Calculated properties

DFT (PBEsol) run on BaPtSO6 (P312, trigonal) finished: calculated lowest direct bandgap = 2.187 eV
hybrid DFT (HSE06) run on Zn2HgSbI3 (Pm, monoclinic) finished: calculated lowest direct bandgap = 1.121 eV, orientationally averaged effective hole mass (harmonic average) = 0.244 m0
B1WC run on PbO (Imm2) finished: calculated lowest direct bandgap = 2.478 eV; vs measured: PbO (P4/nmm): smallest direct gap 2.84 eV (300 K, optical absorption)
hybrid DFT (HSE06) run on HgMoO4 (C2/c) finished: calculated lowest direct bandgap = 4.057 eV